Simulation summary

| formula | space group | system | method | V/N [Å3/atom] | measured |
|---|---|---|---|---|---|
| δ-WN | #187 | - | vdW-DF-cx | 10.2 | volume 10.23 Å³/atom (diffraction) |
| SnSSe | #8 | -1.6% (001) biaxial strain | PBE+D3(BJ) | 23.7 | - |
| Ir2PtNiSi4 | Pm | - | PET-OMat-S (machine-learned potential) | 14.2 | - |
| Mg₂Co₃O₅ | #44 | - | PBEsol | 11.3 | - |
| rock-salt VC | #225 | - | PET-OMAD-S (machine-learned potential) | 8.7 | volume 9.14 Å³/atom (diffraction) |
| epsilon-Ag3Sn | Pmmn | -2.4% biaxial strain in the (001) plane | MACE-MPA-0 (machine-learned potential) | 19.1 | unstrained Ag3Sn (Pmmn): volume 18.49 Å³/atom (diffraction) |
| HfPtSe₄ | #12 | - | rev-vdW-DF2 | 23.5 | - |
| LaPt₃ | #221 | - | PET-OMat-S (machine-learned potential) | 19.0 | volume 16.91 Å³/atom (diffraction) |